Calculated properties

At the DFT (PBEsol) level, the (001) surface of RuSe2 (ruthenium diselenide) [Pa-3, #205] (t_film = 11.9 Å) shows an ionization energy of 5.02 eV.
According to DFT (PBE), a substitutional silver dopant (Ag_Au) in Au (gold) [Cmcm, #63] (biaxial ε∥ = +0.8% on (11-20), 12.5% Ag) (remark: doubtful) has a density of states within about 0.4 eV of the Fermi level of 0.296 states/eV per atom.
At the SCAN level, substitutional nickel on the cobalt site (Ni_Co) (site 1 of 2) in Co6MoW [P-6m2, #187] (doped with 16.7% nickel) (remark: doubtful) shows a density of states within about 0.4 eV of the Fermi level of 0.651 states/eV per atom, a spin polarisation near the Fermi level of 22.27 %, a net spin moment of the cell of 3.174 μB and a largest spin moment on one atom of 1.177 μB.
At the DFT (PBEsol) level, a neutral vacant tungsten site (Va_W) in WGeSi [C2/m, #12] (vs. pure elements, 36 atoms/cell) shows a defect formation energy of 2.27 eV.
According to RPBE, the (111) surface of fluorite-type CoSi2 [Fm-3m] (18.4 Å film) (remark: doubtful: it includes the strain energy of another functional's geometry) has a surface energy of 1.32 J/m2.
According to revPBE, AgCuCl2 [P-4m2, #115] has a highest zone-centre vibration of the computed cell of 208.8 cm⁻¹.
According to HSEsol, an isolated sheet of BiTeCl (bismuth tellurochloride) [P63mc, #186] (1L nanosheet) has a calculated band gap of 2.45 eV. As measured, BiTeCl (P63mc) has a band gap of 0.77 eV (an absorption edge that doping may raise slightly, at 5 K, by infrared transmission, on thin flakes).
At the r2SCAN+D3(BJ) level, wurtzite magnesium selenide shows a volume of 25.7 Å³/atom.
According to DFT (PBE), fcc platinum has a density of states within about 0.2 eV of the Fermi level of 1.761 states/eV per atom and a mean Fermi velocity of 4.371 10⁵ m/s.
At the PBE+D3 level, Ge5SiN8 [I-4, #82] (remark: doubtful: it includes the strain energy of another functional's geometry) shows an energy of formation of -0.29 eV/atom.
According to DFT (PBEsol), the (10-10) surface of cinnabar CdTe [P3121] (5.2 Å film) has a mean distance to the nearest neighbour of 2.838 Å, a distance between the film's outermost nuclei of 3.205 Å and a shortest distance between two atoms of 2.838 Å.
According to DFT (PBEsol), VLi3S4 [P-43m, #215] has a volume of 26.0 Å³/atom.
At the DFT (PBE) level, Al4As3Sb [R3m] shows a lattice constant a of 4.143 Å and a lattice constant c of 40.62 Å.
According to DFT (PBE), the (001) surface of ZnMg2O3 [Immm, #71] (t_film = 9.1 Å) has a calculated band gap of 1.34 eV.
At the DFT (r2SCAN) level, Ga2InSc3N6 [Cm, #8] shows a mean distance from Sc to its 6 nearest neighbours of 2.232 Å.
According to DFT (PBEsol), the (010) surface of TiTa [Cmmm] (6.9 Å film) has a calculated band gap of 0.00 eV.